cadmoselite (cadmium selenide), +1% uniaxial strain along [0001] by DFT (PBEsol) → softest optical mode frequency at q = 0 (negative if unstable) 33.72 cm⁻¹
Ba2FeTaO6 (barium iron tantalate) in #123, -3% biaxial strain in the (001) plane by rev-vdW-DF2+U (remark: not the ground state) → DOS near EF (about ±0.2 eV) 0.066 states/eV per atom, spin polarization P close to the Fermi level -44.94 %, max. atomic spin moment ms 4.263 Bohr magnetons
demicheleite-(I) (bismuth sulfoiodide), +3% uniaxial strain along [010] by r2SCAN+D4 → softest optical mode frequency at q = 0 (negative if unstable) 23.32 cm⁻¹, direction-averaged optical dielectric constant 8.409, static refractive index n(0) averaged over directions 2.900
HfTiN2 in P4/mmm, on the lattice of HfZrN2 by DFT (PBEsol) (remark: without LO-TO splitting) → highest-frequency Γ mode without LO–TO splitting 470 cm⁻¹
Fe-Ru-Pd-Ni compound Fe2RuPd2Ni3 in #25, -1.5% biaxial strain in the (010) plane by DFT (PBE) → magnetization M 1.15 Bohr magnetons per atom
GeZrN2 in #166 by PBE0 → calculated bandgap 1.21 eV
CuAu-type In0.5Ga0.5P by hybrid DFT (HSE06) → calculated bandgap 1.79 eV; vs observed: In0.5Ga0.5P (phase not stated): band gap = 1.8 eV
K-Co-In compound KCo2In9 in #191 by DFT (PBEsol) → DOS near EF (about ±0.4 eV) 0.319 states/eV per atom
europium palladium germanide (Eu3Pd4Ge4) in #217 by PBE+U → formation energy per atom -0.67 eV atom⁻¹
Ag2CO3 (silver carbonate) in #11, +1.2% shear strain between [100] and [010] by PBE+D3 (remark: doubtful) → reciprocal of the direction-averaged inverse hole effective mass 1.144 m_0
C (carbon), two-dimensional crystal by DFT (PBEsol) → a 2.461 Å, mean distance to the closest neighbouring atom 1.421 Å, out-of-plane distance between the outermost atoms 0.000 Å, shortest C–neighbor distance in the first coordination shell 1.421 Å, distance from carbon to the furthest atom in its first coordination sphere 1.421 Å
Fe-Rh-Co compound Fe4RhCo3 in #123, -1.2% biaxial strain in the (001) plane by DFT (PBEsol) → magnetization M 2.17 Bohr magnetons per atom
ordered Ga0.625Al0.375Se in #156, +2% biaxial strain in the (0001) plane by PBE+D3(BJ) → reciprocal of the direction-averaged inverse hole effective mass 0.253 m_0, E(ε) − E(0) 6.556 meV/atom, avg. in-plane stress (+ = tension) 2.076 GPa
CuS in P42/mmc by WC → calculated bandgap 0.00 eV
B2 PdMn, -1.5% biaxial strain in the (110) plane by SevenNet-0 (machine-learned potential) → cell volume per atom 15.1 Å³ per atom; vs observed: unstrained PdMn (Pm-3m): volume = 15.63 Å³/atom (diffraction)
lithium manganese fluoride (Li2MnF5) in #15 by PBEsol+U (remark: not the ground state) → max. atomic spin moment ms 3.693 Bohr magnetons
WZ aluminum arsenide by DFT (PBE) (remark: without LO-TO splitting) → highest-frequency Γ mode without LO–TO splitting 349 cm⁻¹; vs observed: AlAs (zinc blende, F-43m): highest zone-centre phonon = 363 cm⁻¹ (Raman)
hafnium zirconium sulfide (Hf2ZrS6), two-dimensional crystal, -2% biaxial strain in its plane by rev-vdW-DF2 (remark: doubtful) → average electron effective mass 0.39 m_0
Cd3SeTe2 in #119, -2.4% uniaxial strain along [100] by PET-OMAD-S (machine-learned potential) → cell volume per atom 31.9 Å³ per atom
antifluorite beryllium carbide, +3% uniaxial strain along [110] by DFT (PBE) → cell volume per atom 6.9 Å³ per atom; vs observed: unstrained Be2C (Fm-3m): volume = 6.77 Å³/atom (diffraction)
calcium gallium arsenide (CaGa2As2) in #166, +2% uniaxial strain along [11-20] by DFT (r2SCAN) (remark: without LO-TO splitting) → highest-frequency Γ mode without LO–TO splitting 284 cm⁻¹
theta-tantalum nitride in #187, +1.5% biaxial strain in the (0001) plane by DFT (PBEsol) → strain perpendicular to the (0001) plane -0.538 %
InAsAl2P4 in #156 by DFT (PBEsol) → crystallographic density Dx 3.469 g/cm3, mean distance to the closest neighbouring atom 2.387 Å, a 4.117 Å, unit-cell edge length c 11.99 Å, As-site bond length averaged over the 4 nearest neighbours 2.376 Å
Zr3TiO6Se2 in #6, at 3 GPa by DFT (r2SCAN) → a 5.759 Å, b 3.508 Å, unit-cell edge length c 8.745 Å, crystallographic density Dx 5.412 g/cm3, mean distance to the closest neighbouring atom 2.098 Å, shortest Ti–neighbor distance in the first coordination shell 1.898 Å
Bi-Au-Pd-Sn compound BiAuPdSn in #156 by PET-MAD-S 1.6 (machine-learned potential) → formation energy per atom -0.22 eV atom⁻¹
palladium tantalum niobium sulfide (PdTaNbS6), two-dimensional crystal by DFT (PBE) → DOS near EF (about ±0.2 eV) 0.156 states/eV per atom
Zn-Al compound ZnAl2 in #164, -1% biaxial strain in the (0001) plane by DFT (PBE) (remark: doubtful: the k-mesh, or the interpolation on it, may be too coarse; without LO-TO splitting) → highest-frequency Γ mode without LO–TO splitting 267 cm⁻¹
Al2AsSb in P-4m2, +3% biaxial strain in the (001) plane, other dimensions held by revPBE → calculated bandgap 0.61 eV
Ni-Cu compound NiCu3 in #221, on the lattice of PtCu3 by DFT (LDA) → magnetization M 0.00 Bohr magnetons per atom
Al2O3 (alumina) in #148 by DFT (PBEsol) (remark: without LO-TO splitting) → highest-frequency Γ mode without LO–TO splitting 727 cm⁻¹; vs observed: Al2O3 (corundum, R-3c): highest zone-centre phonon = 751 cm⁻¹ (ceramic, Raman backscattering)
ReTe2 (rhenium ditelluride) in #160 by DFT (LDA) → DOS near EF (about ±0.2 eV) 0.835 states/eV per atom, ⟨vF⟩ 2.457 10⁵ m/s
In6P3As2Sb in #1 by MACE-MPA-0+D3(BJ) (machine-learned potential) (remark: without LO-TO splitting) → highest-frequency Γ mode without LO–TO splitting 323 cm⁻¹